Simulation summary

Measurements on Ga2O3 (C2/m) find a band gap of 4.6 eV (beta, monoclinic, powder, 300 K, diffuse reflectance). β-Ga₂O₃ (space group C2/m, #12) was studied in PBE+D3, where its calculated band gap equals 2.30 eV.